DFT results

Fe6CoPtNi4 in Amm2 by GAM -> magnetic moment 1.81 μB/atom
Cd4ZnSTeSe3 in C2, #5 by HSE06 -> calculated bandgap energy 1.51 eV
calcium monotelluride in R-3m, #166 by r2SCAN+D3(BJ) -> calculated bandgap energy 2.71 eV; vs lab value: CaTe (Fm-3m): optical gap 4.1 eV
hafnium scandium phosphide Hf3ScP2 in P-4m2, #115 by r²SCAN -> calculated bandgap energy 0.00 eV
Ba3Al2In4 in C2/m, on the lattice of Sr3Al2In4 by HSE06 -> calculated bandgap energy 0.00 eV
In4B2N5As in P3m1, #156 by rev-vdW-DF2 -> electronic density of states near the Fermi level (within about 0.4 eV) 0.198 states/eV per atom
cesium hexafluororhenate(IV) in P-3m1, #164 by r²SCAN -> density 5.540 g/cm3, mean distance to the closest neighbouring atom 2.228 Å, a 6.297 Å, unit-cell parameter c 4.940 Å, average nearest-neighbor distance at the 6-coordinate Re site 1.976 Å; vs lab value: a = 6.268 Å (single crystal, 100 K, single-crystal X-ray diffraction)
Li-Zr-Ir-Sn compound LiZrIrSn in F-43m, #216 by PBEsol -> ΔHf -0.81 eV atom⁻¹
Nb-Mn compound Nb7Mn in I4/mmm, #139 by PBEsol -> electronic density of states near the Fermi level (within about 0.2 eV) 1.039 states/eV per atom
InGeP in P3m1 by PET-OMat-S (machine-learned potential) -> average volume per atom 25.7 Å^3/atom
NiCo2Ir2ZnGa2 in P4mm, #99 by optB88-vdW -> calculated bandgap energy 0.00 eV
NbCo3Zn2 in P4/mmm by PBEsol -> electronic density of states near the Fermi level (within about 0.2 eV) 0.653 states/eV per atom, spin polarization near EF -0.25 %, largest atomic spin magnetic moment 0.174 Bohr magnetons
Nb2MoCo6Al3 in P4/mmm by MACE-MPA-0 (machine-learned potential) -> incompressibility 214 GPa
La-Mn-Ti-Sn compound LaMnTiSn2 in I-4m2, #119 by LDA (remark: doubtful) -> calculated bandgap energy 0.00 eV
Mg2Al2S3Te2 in P-3m1 by LDA -> electron band mass 0.31 m_0
B2 uranium monoarsenide by HSE06 -> average volume per atom 22.0 Å^3/atom; vs lab value: UAs (Fm-3m): volume 23.96 Å³/atom (diffraction)